| formula | space group | case | functional | remark | result | experiment |
|---|---|---|---|---|---|---|
| K2PbGeO4 | C2, #5 | - | DFT (r2SCAN) | - | mean distance from the K site to its 4 nearest neighbours 2.772 Å | - |
| Cu2GaBS4 | I-4 | - | DFT-PBEsol | - | calculated band gap 1.83 eV | - |
| B1 hafnium nitride | - | - | TPSS | - | volume 11.6 Å³/atom | volume = 11.53 Å³/atom (diffraction) |
| TaCrAl10 | P312, #149 | - | DFT-PBE | doubtful: it includes the strain energy of another functional's geometry | energy of formation -0.14 eV/atom | - |
| Hf2NiCu | Amm2, #38 | ε_biax = -1% in the (001) plane | DFT-PBE | - | volume 16.6 Å³/atom | - |
| In6TeS2Se3 | - | 2D form, biaxial strain ε∥ = +1.2% | PET-MAD-S 1.6 (machine-learned potential) | - | energy relative to the unstrained cell 2.129 meV/atom; mean in-plane stress, positive in tension 0.789 N/m | - |
| LiCrO2 (lithium chromium oxide) | C2/m, #12 | - | DFT (LDA) | - | bulk modulus 147 GPa | LiCrO2 (R-3m): bulk modulus = 161 GPa |
| ScIn3Al2N6 | Cm, #8 | - | DFT-PBEsol | - | energy of formation -0.73 eV/atom | - |
| WTi2VO8 | C2/m, #12 | ε_biax = +1% in the (010) plane | PET-OMat-S (machine-learned potential) | - | energy relative to the unstrained cell 1.990 meV/atom; mean in-plane stress, positive in tension 2.639 GPa | - |
| ScBi2GaO6 | R-3, #148 | ε_biax = -1% in the (0001) plane | MACE-MPA-0 (machine-learned potential) | - | volume 13.2 Å³/atom | - |
| ordered Si1.5Ge0.5C | Cmc2_1, #36 | - | DFT (r2SCAN) | doubtful: it includes the strain energy of another functional's geometry | energy of formation 0.13 eV/atom | - |
| HgZn5Se6 | Pm, #6 | ε_biax = +1% in the (001) plane | DFT-PBEsol | - | volume 23.7 Å³/atom | - |
| BaHF (barium hydride fluoride) | F-43m, #216 | - | LAK | - | energy of formation -2.43 eV/atom | - |
| Ti4MgZnS8 | F-43m, #216 | - | DFT-PBEsol | - | density 3.468 g/cm³; mean distance to the nearest neighbour 2.351 Å; lattice constant a 10.10 Å; mean distance from the Ti site to its 6 nearest neighbours 2.451 Å | - |
| Si2GeSn | R3m | - | DFT (r2SCAN) | - | calculated smallest direct gap 0.255 eV | - |
| AgInSn2 | P-6m2 | - | AM05 | - | calculated band gap 0.00 eV | - |
| matlockite-type BaFBr | - | -1.2% axial strain in the [110] direction | DFT-PBEsol | - | calculated smallest direct gap 4.611 eV | unstrained BaFBr (P4/nmm): optical gap = 7.6 eV (excitation spectrum threshold) |
| rock-salt ScN | Fm-3m | - | AM05 | - | volume 11.2 Å³/atom | volume = 11.46 Å³/atom (diffraction) |
| ordered Mo0.5W0.5N | P3m1, #156 | - | LAK | - | density of states within about 0.4 eV of the Fermi level 0.545 states/eV per atom | - |
| CuP2SbSe6 | P-31c | +1.6% biaxial strain in the (11-20) plane | GLLB-SC | - | mean electron mass 0.19 m_e | - |
| Ba2ZrTiO6 | P4/mmm, #123 | +0.8% axial strain in the [001] direction | rigid-ion Morse (force field) | - | volume 13.9 Å³/atom | - |
| rock salt zirconium carbide | Fm-3m, #225 | +4.5% axial strain in the [001] direction | DFT (r2SCAN) | - | density of states within about 0.2 eV of the Fermi level 0.136 states/eV per atom | - |
| Li2TaNbO6 | P4/mmm, #123 | - | DFT-PBE | doubtful: it includes the strain energy of another functional's geometry | energy of formation -2.48 eV/atom | - |
| Mn2FePd3 | Cmmm | - | LAK | - | density of states within about 0.2 eV of the Fermi level 0.472 states/eV per atom; spin polarisation near the Fermi level -56.77 %; largest spin moment on one atom 3.862 μB | - |
| FeCo7 | P4/mmm | +3.38% shear strain between [110] and [001] | DFT-PBE | - | net moment 1.75 μB/atom | - |
| spinel ZnSc2O4 | - | - | MACE-MPA-0 (machine-learned potential) | - | longitudinal speed of sound in a polycrystal 7.691 km/s; transverse speed of sound in a polycrystal 4.060 km/s; elastic Debye temperature 586.2 K | - |
| RbMnSb | P4/nmm, #129 | - | DFT-PBEsol | - | volume 29.6 Å³/atom | volume = 31.60 Å³/atom (diffraction) |
| B2 iron monoaluminide | - | +2% axial strain in the [001] direction | DFT-PBEsol | - | density 5.927 g/cm³; mean distance to the nearest neighbour 2.471 Å; shortest distance from Al to its first shell of neighbours 2.471 Å; longest distance from Al to its first shell of neighbours 2.471 Å; mean transverse strain -0.653 % | unstrained FeAl (Pm-3m): density = 5.56 g/cm³ |
| Rb2GeSe3 | C2/m, #12 | -1.6% axial strain in the [001] direction | DFT-PBEsol | - | longest distance from Se to its first shell of neighbours 2.441 Å; mean transverse strain 0.332 % | - |
| ThCr2Si2-type BaRh2As2 | I4/mmm, #139 | under uniaxial strain of +2% in the [100] direction, other dimensions fixed | PW91 | - | density of states within about 0.2 eV of the Fermi level 0.818 states/eV per atom; energy relative to the unstrained cell 3.821 meV/atom; uniaxial stress, positive in tension 2.514 GPa | - |
| half-Heusler titanium nickel tin | F-43m, #216 | - | DFT-PBEsol | - | shear modulus (Hill average) 75.44 GPa; Young's modulus (Hill average) 191.9 GPa; elastic constant C11 248.3 GPa; elastic constant C12 86.51 GPa; elastic constant C44 72.00 GPa | shear modulus = 67.5 GPa (half-Heusler, isotropic polycrystal, printed as c44, RUS), Young's modulus = 171.6 GPa (half-Heusler, polycrystal, RUS) |
| La4B2N5 | C2/m, #12 | -1.6% axial strain in the [100] direction | WC | - | density of states within about 0.4 eV of the Fermi level 0.143 states/eV per atom | - |